CdS (R3m), +3% uniaxial strain along [1-100] | DFT (LDA) | cell volume per atom: 23.8 Å³ per atom [observed: unstrained CdS (F-43m): volume = 24.81 Å³/atom (diffraction)]
CrZn₂S₄ (P1, triclinic) | PET-OMat-S (machine-learned potential) (remark: not the ground state; doubtful: it includes the strain energy of another functional's geometry) | relative energy E_rel (reference: I4̄2m ordering): 56.65 meV/atom
OsMg₆S₆O₂ (I4/mmm, tetragonal) | hybrid DFT (HSE06) | calculated E_gap: 1.85 eV
Hf₂CAs (P6₃/mmc, hexagonal) | DFT-PBEsol | minimum optical phonon frequency ω_min at the Γ point (imaginary modes negative): 77.70 cm⁻¹
Pb₂Rh₃Ba (P6/mmm, hexagonal) | PET-OMAD-S (machine-learned potential) | cell volume per atom: 21.8 Å³ per atom
BaKP (F4̄3m, cubic), -1.2% biaxial strain parallel to (110) | DFT (LDA) | cell volume per atom: 33.8 Å³ per atom
M-NbGdO₄, ε_[010] = +2%, uniaxial | PET-OMat-S (machine-learned potential) | cell volume per atom: 13.3 Å³ per atom
CdSr₂O₃ (I4/mmm, tetragonal) | DFT-PBEsol | bulk modulus B0: 100 GPa